Simulation summary

[vdW-DF-cx] WMoP2Br2 (space group P-6m2), at 0.5 GPa: density of states within about 0.2 eV of the Fermi energy = 0.933 states/eV per atom
[HSE06@PBE] tetragonal silicon disulfide: theoretical bandgap = 3.85 eV
[GGA-PBE] β-SrSi2 (space group I41/amd): volume per atom = 22.9 Å³/atom; vs experiment: volume 22.63 Å³/atom (diffraction)
[GGA-PBE] rhombohedral Co3NiSi4 (space group R3), -1.5% (0001) biaxial strain: density of states within about 0.2 eV of the Fermi energy = 0.405 states/eV per atom, avg. in-plane stress (+ = tension) = -6.300 GPa